PET-OMat-S (machine-learned potential) predicts that ordered Hf0.5Ti0.5O2 (#88) has a volume of 10.8 Å³/atom.

PET-OMat-S (machine-learned potential) predicts that tetragonal silicon disulfide has a volume of 23.3 Å³/atom. As measured, it has a volume of 21.34 Å³/atom (diffraction).

optB88-vdW predicts that wurtzite zinc telluride (#186) has a volume of 30.0 Å³/atom. Experiment gives it a volume of 27.59 Å³/atom (diffraction).

SevenNet-0 (machine-learned potential) predicts that Si5C3Ge2 (#119) (under biaxial strain of +3% in the (001) plane) (remark: doubtful: it relaxed to a cell whose proportions differ from the given one's by over 8%) has a volume of 14.4 Å³/atom.

EAM (force field) gives L12 PdPt3 a volume of 14.9 Å³/atom.

GGA-PBEsol predicts that sulvanite-type copper tantalum selenide has a volume of 21.9 Å³/atom.

GGA-PBEsol predicts that Zn7S4Se3 (#160) has a volume of 20.6 Å³/atom.

PW91 predicts that Fe3GaB (#221) (AFM, alternating (111) planes) has a volume of 11.6 Å³/atom.

PET-MAD-S 1.6 (machine-learned potential) predicts that Ga6N5P (#8) (under biaxial strain of +1% in the (001) plane) has a volume of 12.8 Å³/atom.

Tersoff (force field) predicts that wurtzite ZnO (P63mc) (+2% uniaxial strain along [11-20]) has a volume of 11.8 Å³/atom. As measured, unstrained ZnO (P63mc) has a volume of 11.90 Å³/atom (293 K, diffraction).

r2SCAN+D3(BJ) gives Bi6Se2Te7 (#12) a volume of 33.8 Å³/atom.

PET-OMat-S (machine-learned potential) gives CO2 (Fd-3m) a volume of 10.6 Å³/atom. Experimentally, CO2 (Pa-3) has a volume of 14.82 Å³/atom (150 K, diffraction).

SCAN gives cadmium selenide (#194) a volume of 23.2 Å³/atom. Experiment gives CdSe (P63mc) a volume of 28.05 Å³/atom (diffraction).

PET-OMAD-S (machine-learned potential) predicts that ordered NbAs0.5P0.5 (#44) has a volume of 16.4 Å³/atom.

PET-OMAD-S (machine-learned potential) predicts that ordered Sn0.5Ge0.5Si2N4 (#6) (under biaxial strain of +0.8% in the (001) plane) has a volume of 11.8 Å³/atom.

GGA-PBEsol gives Ag3AsO3 (#161) (under biaxial strain of -1% in the (0001) plane) a volume of 13.6 Å³/atom.

PET-OMat-S (machine-learned potential) gives HfZr2S6 (Immm) a volume of 20.4 Å³/atom.

SevenNet-l3i5 (machine-learned potential) predicts that LuTiSeO6 (#149) (under 12 GPa) has a volume of 11.1 Å³/atom.

EAM (force field) predicts that PtAgCu4 (#6) (under biaxial strain of -0.5% in the (001) plane) has a volume of 13.0 Å³/atom.

PET-MAD-S 1.6 (machine-learned potential) predicts that AuAlAsI (#160) has a volume of 27.6 Å³/atom.

GGA-PBEsol gives NiCuSe2S2 (#10) (under uniaxial strain of +1% in the [001] direction) a volume of 16.7 Å³/atom.

GGA-PBEsol predicts that Cu2HgTiS4 (#121) has a volume of 19.7 Å³/atom.

PET-MAD-S 1.6 (machine-learned potential) gives Al5PAs3Sb (Cm) a volume of 23.6 Å³/atom.

r²SCAN gives InGa2N2As (Cm) a volume of 16.0 Å³/atom.